According to GFN1-xTB (tight binding), Cu4ICl3 [P-43m] (-3% biaxial strain in the (111) plane, other dimensions held) has a hole conductivity effective mass (directional harmonic mean) of 1.619 m0, a strain energy per atom of 17.14 meV/atom and a mean biaxial stress (tension positive) of -4.219 GPa.
According to RPBE, YSc2Al2N5 [R3m] has a hole conductivity effective mass (directional harmonic mean) of 0.437 m0.
According to DFT-PBE, a 2D sheet of Sb2Te3 has a hole conductivity effective mass (directional harmonic mean) of 0.739 m0.
In experiments on Se (P3221), the hole mass is 1.4 m_e (trigonal, density-of-states). At the DFT (LDA) level, t-Se shows a hole conductivity effective mass (directional harmonic mean) of 0.222 m0.
According to r²SCAN+D4, CuAu-ordered GaAlAs2 [P-4m2] (-3% uniaxial strain along [100]) has a hole conductivity effective mass (directional harmonic mean) of 0.202 m0, a strain energy per atom of 8.174 meV/atom and an axial stress under uniaxial loading (tensile positive) of -3.923 GPa.
At the RPBE level, AuBiCl4 [C2/m] (remark: doubtful) shows a hole conductivity effective mass (directional harmonic mean) of 2.013 m0.
According to DFT-PBEsol, LuTaO4 [P-4m2] has a hole conductivity effective mass (directional harmonic mean) of 1.408 m0.
According to WC, Cu2AlGaO4 [P-3m1] (remark: doubtful) has a hole conductivity effective mass (directional harmonic mean) of 8.021 m0.
At the r²SCAN+D3(BJ) level, CdSSe4 [Pmn21] (-0.8% uniaxial strain along [100]) shows a hole conductivity effective mass (directional harmonic mean) of 0.537 m0, a strain energy per atom of 0.360 meV/atom and an axial stress under uniaxial loading (tensile positive) of -0.395 GPa.
At the revTPSS level, KCaCO3F [P-6m2] (remark: doubtful) shows a hole conductivity effective mass (directional harmonic mean) of 1.482 m0.
According to WC, Li2TaNbO6 [C2] (+1% uniaxial strain along [010]) (remark: doubtful) has a hole conductivity effective mass (directional harmonic mean) of 1.432 m0.
According to DFT-PBEsol, SrPbZr2O6 [Pmm2] (remark: doubtful) has a hole conductivity effective mass (directional harmonic mean) of 2.167 m0.
According to optB88-vdW, AlB3N4 [Pmm2] (under 8 GPa) (remark: doubtful) has a hole conductivity effective mass (directional harmonic mean) of 1.194 m0.
At the PBEsol+D3(BJ) level, Ga2AlPAs2 [I-4m2] ((100) in-plane biaxial strain of -2.4%) shows a hole conductivity effective mass (directional harmonic mean) of 0.200 m0, a strain energy per atom of 12.82 meV/atom and a mean biaxial stress (tension positive) of -4.055 GPa.
At the DFT-PBEsol level, Al4GaN5 [R3m] ((0001) in-plane biaxial strain of +1.6%) shows a hole conductivity effective mass (directional harmonic mean) of 0.699 m0, a strain energy per atom of 7.791 meV/atom and a mean biaxial stress (tension positive) of 7.271 GPa.
At the r²SCAN+D3(BJ) level, SnSiS4 [P3m1] (remark: doubtful) shows a hole conductivity effective mass (directional harmonic mean) of 0.804 m0.
According to DFT (LDA), Ba2SnTiO6 [P4mm] (remark: doubtful) has a hole conductivity effective mass (directional harmonic mean) of 1.085 m0.
According to DFT (LDA), NbSe2Br2 [C2/m] ((001) in-plane biaxial strain of +3.6%) (remark: doubtful) has a hole conductivity effective mass (directional harmonic mean) of 1.420 m0.
According to DFT-r2SCAN, γ-Si3N4 [Fd-3m] (+0.8% biaxial strain in the (110) plane) (remark: doubtful) has a hole conductivity effective mass (directional harmonic mean) of 0.748 m0.
At the DFT-PBE level, Sc2YAlO6 [P-6m2] (at 16 GPa) (remark: doubtful) shows a hole conductivity effective mass (directional harmonic mean) of 1.996 m0.
According to DFT-PBEsol, Ba2YTaO6 [P4/mmm] (-1% [110] uniaxial strain) (remark: doubtful) has a hole conductivity effective mass (directional harmonic mean) of 0.702 m0.
At the rev-vdW-DF2 level, WMo3O12 [Pm] (+0.75% [010]/[100] shear strain) shows a hole conductivity effective mass (directional harmonic mean) of 1.818 m0, a strain energy per atom of 0.154 meV/atom and a shear stress of 0.517 GPa.
At the GFN1-xTB (tight binding) level, ZrS2 [P21/c] (-2.4% biaxial strain in the (001) plane) shows a hole conductivity effective mass (directional harmonic mean) of 0.780 m0, a strain energy per atom of 8.094 meV/atom and a mean biaxial stress (tension positive) of -2.558 GPa.
In the lab, CdTe (F-43m) shows a hole mass of 0.72 mₑ (of the heavy hole) and a melting point of 1092 °C, or 1365 K (zinc blende, congruent). According to DFT-r2SCAN, sphalerite-type CdTe has a hole conductivity effective mass (directional harmonic mean) of 0.206 m0 and a m.p. of 1299 K.
At the DFT-r2SCAN level, clinoenstatite (MgSiO3) [P21/c] (remark: doubtful) shows a hole conductivity effective mass (directional harmonic mean) of 6.159 m0.
According to DFT (LDA), Sn2OF2 [C2/m] ((001) in-plane biaxial strain of +0.5%) (remark: doubtful: the k-points may have missed a band edge, or a crossing of bands) has a hole conductivity effective mass (directional harmonic mean) of 0.926 m0.
At the DFT-PBEsol level, LiBiTiSnO6 [R3] (+1.5% [11-20] uniaxial strain) (remark: doubtful) shows a hole conductivity effective mass (directional harmonic mean) of 2.396 m0.
At the DFT-PBEsol level, InAl3N4 [Cm] (-3% [010] uniaxial strain) (remark: doubtful) shows a hole conductivity effective mass (directional harmonic mean) of 0.981 m0.
According to DFT-PBEsol, NaAuF4 [I4/mcm] (remark: doubtful) has a hole conductivity effective mass (directional harmonic mean) of 2.180 m0.
According to DFT-PBE, Zr2As3PS12 [Pm] (+2.25% [001]/[010] shear strain) has a hole conductivity effective mass (directional harmonic mean) of 0.907 m0, a strain energy per atom of 0.243 meV/atom and a shear stress of 0.124 GPa.
According to DFT-PBE, PbS2O5 [P21/c] has a hole conductivity effective mass (directional harmonic mean) of 1.516 m0.
According to DFT (LDA), TeMoO6 [P4/mbm] (remark: doubtful) has a hole conductivity effective mass (directional harmonic mean) of 1.618 m0.